Calculated properties

Formula; Symmetry; Case; Functional; Result; measured
rhombohedral TiBiRu2O6; R3, No. 146; -; revPBE; total DOS at the Fermi energy 1.090 states/eV per atom; -
orthorhombic Pt3HgO6; Cmmm, No. 65; -; r²SCAN; "ρ_calc 12.16 g/cm^3; mean NN distance 2.043 Å; lattice parameter a 7.304 Å; b lattice parameter 10.38 Å; lattice constant c 3.174 Å; mean bond length between the Hg site and its 8 nearest neighbours 2.465 Å"; Pt3HgO6 (phase not stated): density 12.33 g/cm³ (pycnometry)
FeNi; Pm-3m; -; GGA-PBEsol; cell volume per atom 11.0 Å³ per atom; FeNi (P4/mmm): volume 11.49 Å³/atom (diffraction)
orthorhombic Ta2GeC; Immm, No. 71; -; PET-OMAD-S (machine-learned potential); softest optical mode frequency at q = 0 (negative if unstable) 125.5 cm-1; -
w-BN; P63mc; -; r²SCAN; cell volume per atom 5.9 Å³ per atom; BN (F-43m): volume 5.91 Å³/atom (diffraction)
monoclinic Ga2Al2N3As; Pm, No. 6; -; GGA-PBEsol; "lattice parameter a 5.450 Å; b lattice parameter 3.334 Å; lattice constant c 5.832 Å; ρ_calc 4.864 g/cm^3; mean NN distance 1.997 Å; β angle of the conventional unit cell 90.61 deg"; -
CaMoO3; Cmcm; -4.5% biaxial strain in the (001) plane; GGA-PBEsol; cell volume per atom 10.3 Å³ per atom; unstrained CaMoO3 (Pnma): volume 11.84 Å³/atom (diffraction)
monoclinic Ge2STe; Cm, No. 8; -3% uniaxial strain parallel to [010]; GGA-PBEsol; cell volume per atom 22.6 Å³ per atom; -
willemite-II silicon nitride; I-43d, No. 220; -; GFN1-xTB (tight binding); cell volume per atom 10.4 Å³ per atom; Si3N4 (P63/m): volume 10.39 Å³/atom (150 K, diffraction)
CoWP; Pnma; +3% biaxial strain in the (001) plane; WC; "D(E) averaged from about 0.4 eV below to about 0.4 eV above EF 0.614 states/eV per atom; total energy per atom referenced to zero strain 30.37 meV per atom; average in-plane normal stress (+ tensile, − compressive) 12.84 GPa"; -
ScInSi2O7; C2; +2% biaxial strain in the (010) plane, other dimensions held; r2SCAN+rVV10; average electron effective mass 0.51 mₑ; -
defect chalcopyrite zinc thiogallate; -; biaxially strained by +2% in the (001) plane; r²SCAN; "lattice parameter a 5.413 Å; lattice constant c 10.18 Å; ρ_calc 3.708 g/cm^3; mean NN distance 2.296 Å; shortest center-to-vertex distance in the Ga coordination polyhedron 2.284 Å; distance from Ga to its farthest first-shell neighbor 2.296 Å"; unstrained ZnGa2S4 (defect chalcopyrite, I-4): a = 5.274, c = 10.44 Å (298 K, structure uncertain), density 3.8 g/cm³ (structure uncertain)
orthorhombic FeCoPt2; Cmmm, No. 65; +1.5% [001]/[010] shear strain; r²SCAN; "D(E) averaged from about 0.4 eV below to about 0.4 eV above EF 0.663 states/eV per atom; spin polarization P close to the Fermi level -56.91 %; largest atomic spin magnetic moment 3.348 μB; total energy per atom referenced to zero strain 1.029 meV per atom; σ_shear 1.630 GPa"; -
BaCdBiF; P4/nmm; -; GGA-PBEsol; "ρ_calc 7.684 g/cm^3; mean NN distance 2.826 Å; lattice parameter a 4.631 Å; lattice constant c 9.629 Å; mean bond length between the Bi site and its 4 nearest neighbours 2.984 Å"; -
aluminum nitride; -; -0.8% uniaxial strain parallel to [11-20]; GGA-PBEsol; calculated smallest direct gap 4.169 eV; unstrained AlN (2H, P63mc): band gap 6.2 eV (300 K)
orthorhombic BSi2N; Pmm2, No. 25; -; LAK; cell volume per atom 10.9 Å³ per atom; -